CsBrF (space group #139); rSCAN; electron effective mass 1.59 mₑ
MoVS4 (space group #187); PBEsol (remark: doubtful: it includes the strain energy of another functional's geometry); heat of formation -0.99 eV atom⁻¹
Ti5Ge3 (space group #193), +2% (0001) biaxial strain; PBEsol; (0001) out-of-plane strain -0.737 %
ZrTaSiGe (space group #25); PET-MAD-S 1.6 (machine-learned potential); minimum optical phonon frequency ω_min at the Γ point (imaginary modes negative) 37.49 cm⁻¹
TaFePt (space group #189); PBE; calculated band gap on the k-point mesh, which may exceed the true gap (0 if below 0.1 eV) 0.00 eV
GaBNP (space group #187); r2SCAN+D3(BJ); calculated Eg (direct) 0.402 eV
NbSn2STe4Se, two-dimensional structure; SevenNet-0 (machine-learned potential); heat of formation -0.39 eV atom⁻¹
WS2 (space group #160), under 3 GPa; PBE0@PBE; calculated energy gap 1.90 eV; vs experiment: WS2 (3R, R3m) at ambient pressure: optical gap 2.07 eV
S (space group #154); HSE06@PBE; calculated Eg (direct) 3.665 eV
Cd3ZnS4 (space group P-43m), +1% biaxial strain in the (001) plane, other dimensions held; PBEsol; minimum optical phonon frequency ω_min at the Γ point (imaginary modes negative) 55.55 cm⁻¹
orthorhombic SrRuO3; PBEsol; density of states N(E) averaged over approximately EF ± 0.4 eV 0.833 states/eV per atom
MnFe2Ni3 (space group Pmmm), +0.75% biaxial strain in the (100) plane; MEAM (force field); strain energy per atom 1.303 meV atom⁻¹; ⟨σ∥⟩ (tension positive) 2.382 GPa
alpha-Ti2O3; PBE (remark: doubtful: it includes the strain energy of another functional's geometry); heat of formation -2.89 eV atom⁻¹; vs experiment: formation enthalpy -1518 kJ/mol (298 K)
KLaCrO4 (space group #63), Amm2-ordered, unlike-pair fraction 78%; PBEsol (remark: doubtful: it includes the strain energy of another functional's geometry); heat of formation -2.47 eV atom⁻¹
alpha-TiNBr (space group Pmmn), -0.75% biaxial strain in the (001) plane; PBE+D3(BJ) (remark: doubtful); direction-averaged hole mass mh (harmonic mean) 0.319 mₑ
ZrSiO4 (space group #65); GW (G0W0@PBE); calculated energy gap 3.13 eV; vs experiment: ZrSiO4 (phase not stated): band gap 6.5 eV (approximate)
Ta2O4Se (space group #12), under 6 GPa; TPSS; calculated energy gap 0.00 eV
rock-salt VN (space group Fm-3m); rSCAN; density of states N(E) averaged over approximately EF ± 0.2 eV 0.811 states/eV per atom; Fermi velocity averaged over the Fermi surface 4.400 10⁵ m/s
BaSrZr2O6 (space group #123); HSE06@PBE; calculated Eg (direct) 5.429 eV
CaCd2As2 (space group #164), -1% (0001) biaxial strain; PBEsol+D3; V/N 22.6 Å³/atom; vs experiment: unstrained CaCd2As2 (P-3m1): volume 23.99 Å³/atom (diffraction)
Al3PAsSb (space group #156); r2SCAN; calculated Eg (direct) 1.098 eV
Pr3Fe6Zn2 (space group #229); PBE; heat of formation 0.04 eV atom⁻¹
ordered Cd0.5Hg0.5Se (space group #160); PET-MAD-S 1.6 (machine-learned potential); V/N 29.3 Å³/atom
Sb2GaP2As (space group #156); MACE-MPA-0 (machine-learned potential); V/N 29.9 Å³/atom